Calculated properties

With HISS+SOC, we obtain for tetragonal Ba2SrNSb in P4/mmm, #123 an electron band mass of 0.19 m_e.
Calculations on monoclinic Ge in C2/m, #12 with PET-OMAD-S (machine-learned potential) yield an average volume per atom of 23.8 Å^3/atom. In experiments on Ge (Fd-3m), the volume is 22.63 Å³/atom (diffraction).
Calculations on L10 NiFe in P4/mmm, #123 (+1.5% (110) biaxial strain) with vdW-DF2 yield a net spin moment of 1.62 μ_B/atom. Measurements on unstrained Fe0.5Ni0.5 (alloy, Fm-3m) find a saturation moment per atom of 1.65 μB (magnetisation).
With GGA-PBEsol, we obtain for Ti2Pt2Ni2InAl in P-4m2 (-0.5% uniaxial strain along [001]) a N(E) within ~0.2 eV of EF of 0.787 states/eV per atom, an energy relative to the unstrained structure of 0.045 meV/atom and a uniaxial stress (tension positive) of -0.259 GPa.
Calculations on Zr2HfN in Immm with GGA-PBEsol yield a room-temperature resistivity of 28.6 μΩ cm.
With GGA-PBEsol, we obtain for rhombohedral NaScBi2O6 in R3, #146 (-1.5% (0001) biaxial strain) (remark: without LO-TO splitting) an ω_max(Γ) of 559 cm⁻¹.
With GGA-PBEsol, we obtain for InAlPSb in Pmm2 (on the lattice of InAlAsSb) a lowest optical-branch frequency at the BZ center (negative for an imaginary mode) of 36.95 cm⁻¹.
With r²SCAN, we obtain for tetragonal LaZr2Ir2 in I4/mmm, #139 a ρ of 10.27 g/cm^3, an avg. NN distance rNN of 2.821 Å, a lattice constant a of 4.566 Å, a c-axis lattice parameter of 10.96 Å and an average distance from the Zr site to its 4 nearest neighbors of 2.694 Å.
With r²SCAN, we obtain for TaRhCoZn in I-4m2 a formation energy of -0.36 eV per atom.
Calculations on cubic AuSnBi in F-43m, #216 with MS0 yield a mean carrier speed at the Fermi energy of 7.211 10⁵ m/s.
With GGA-PBEsol, we obtain for tetragonal TaCu2Zn3 in P4/mmm, #123 a C33 of 161.2 GPa, a C44 of 110.3 GPa, a Drude ħω_p (rms average over x, y and z) of 6.174 eV, a Drude plasma frequency for light polarized in the basal plane of 6.681 eV, an unscreened plasma frequency along c of 5.008 eV and a direction-averaged ρλ of 10.03 10⁻¹⁶ Ω m².
With MACE-MPA-0 (machine-learned potential), we obtain for CdZn2O3 in P3m1 (remark: without LO-TO splitting) an ω_max(Γ) of 544 cm⁻¹.
Calculations on orthorhombic SrAgZn2Ga in Imm2, #44 (with the lattice vectors of SrMgZn2Ga) with HSE yield a N(E) within ~0.2 eV of EF of 0.489 states/eV per atom.
With DFT-LDA, we obtain for tetragonal PdNiSn4 in P4/mmm, #123 (under 2 GPa) a N(E) within ~0.2 eV of EF of 0.412 states/eV per atom.
With HSE, we obtain for rhombohedral YScO3 in R3c, #161 a calculated lowest direct bandgap of 6.262 eV.
With r2SCAN-L, we obtain for orthorhombic Ta2AlSn3 in Fmm2, #42 an average volume per atom of 22.3 Å^3/atom.
Calculations on orthorhombic SrMgZn2H7F in Amm2, #38 with HSE yield an average volume per atom of 11.3 Å^3/atom.
With PET-OMat-S (machine-learned potential), we obtain for tetragonal Sc2Ta3TiFe6 in I4mm, #107 a vt (polycrystal) of 2.873 km s⁻¹ and a Debye temperature from elastic wave velocities of 392.9 K.
Calculations on In2Al3AsP4 in R3m with PET-OMAD-S (machine-learned potential) yield a lowest optical-branch frequency at the BZ center (negative for an imaginary mode) of 39.70 cm⁻¹.
With r²SCAN, we obtain for orthorhombic Ca2Co4Si2GeSb in Amm2, #38 a N(E) within ~0.4 eV of EF of 0.521 states/eV per atom, a highest Γ-point phonon frequency of the simulation cell of 396.6 cm⁻¹ and an enthalpy of mixing ΔH_mix from the I4mm end members CaCo2SiGe and CaCo2SiSb of 10.31 meV/atom.
Calculations on orthorhombic MnFe2Si3 in Cmmm, #65 with r²SCAN yield an average volume per atom of 13.2 Å^3/atom.
With r²SCAN, we obtain for LuAu2AgGa2 in P-3m1 a N(E) within ~0.2 eV of EF of 0.384 states/eV per atom, a Drude ħω_p (rms average over x, y and z) of 6.503 eV, a Drude plasma frequency for light polarized in the basal plane of 6.382 eV, an unscreened plasma frequency along c of 6.738 eV, a direction-averaged ρλ of 10.60 10⁻¹⁶ Ω m² and a ρλ figure of merit for basal-plane transport of 10.66 10⁻¹⁶ Ω m².
With optB88-vdW, we obtain for cubic TiNiCo4 in F-43m, #216 a net spin moment of 0.87 μ_B/atom.
Calculations on tetragonal V2Cr3 in I4/mmm, #139 with BEEF-vdW yield a N(E) within ~0.4 eV of EF of 0.824 states/eV per atom.